Computed values

crystal, space group, functional, volume per atom [Å³ per atom], measured
pyrite-type zinc disulfide, -, optB86b-vdW, 17.6, -
antifluorite sodium oxide, -, optB88-vdW, 14.1, volume = 14.25 Å³/atom (diffraction)
Ba₂V₂Te₂O₁₁, "P2₁/m, No. 11", HSEsol, 15.8, "volume = 16.18 Å³/atom (293 K, diffraction)"
Sr₂YbNbO₆, "P2₁/c, No. 14", DFT (PBE), 14.2, "volume = 13.83 Å³/atom (295 K, diffraction)"
rock salt lanthanum monosulfide, "Fm3̄m, No. 225", "r2SCAN+rVV10, at 300 K with vibrations", 25.5, volume = 24.24 Å³/atom (diffraction)
CeIn₃, "Pm3̄m, No. 221", vdW-DF3-opt2, 25.4, volume = 25.80 Å³/atom (diffraction)
diiron arsenide, "P4/nmm, No. 129", revPBE, 13.6, volume = 13.10 Å³/atom (diffraction)
B2 PdAl, -, vdW-DF-cx, 14.2, -
chalcopyrite copper indium sulfide, -, B3LYP, 22.6, volume = 21.04 Å³/atom (diffraction)
CsGdZnTe3, Cmcm, vdW-DF3-opt2, 35.6, "volume = 35.98 Å³/atom (153 K, diffraction)"
K₂CuIn₃Se₆, "C2/c, No. 15", B3LYP, 31.6, "volume = 28.88 Å³/atom (293 K, diffraction)"
zinc arsenide, "P4₂/nmc, No. 137", HSEsol, 20.0, volume = 20.33 Å³/atom (diffraction)
YbTe, Fm-3m, hybrid DFT (HSE06), 32.8, volume = 32.25 Å³/atom (diffraction)
strontium metatantalate, "Pnma, No. 62", rVV10, 13.6, volume = 13.12 Å³/atom (diffraction)
Pr3Ga3Ge2O10S3, P-62c, RPBE, 16.6, -
half-Heusler HoNiSb, -, revPBE, 21.6, volume = 20.74 Å³/atom (diffraction)